Computed values

LiScMn2O4 (P4/mmm), on the lattice of LiScFe2O4 by DFT-PBE => average nearest-neighbour interatomic distance 2.005 Å, mean Mn-site bond distance (CN = 4) 1.883 Å
HfSn3O8 (No. 21), under biaxial strain of -2.25% in the (001) plane by DFT-PBEsol => computed direct band gap 2.610 eV
SnOHCl (Pmm2), on the lattice of TiOHCl by MS2 => mean density of states in a window of roughly ±0.2 eV centred on EF 0.055 states/eV per atom
4H-SiC (P63mc), -2.4% biaxial strain in the (0001) plane by GFN1-xTB (tight binding) => computed direct band gap 3.042 eV [lab value: unstrained SiC (cubic, F-43m): smallest direct gap = 6.0 eV (300 K)]
ScNbO4 (I-4m2) by DFT-PBE => cell volume per atom 13.5 Å^3/atom
ordered CsCl0.5Br0.5 (No. 12) by DFT-PBE => computed VBM–CBM gap 4.42 eV
ordered In0.5Ga0.5N (No. 115) by DFT-PBE (remark: doubtful: the gap is so narrow that the bands may be crossed or inverted) => computed direct band gap 0.140 eV [lab value: In0.5Ga0.5N (alloy, wurtzite, P63mc): band gap = 1.75 eV (film, 295 K, optical absorption)]
SnSi3O8 (P2/m) by rigid-ion Morse (force field) => cell volume per atom 9.2 Å^3/atom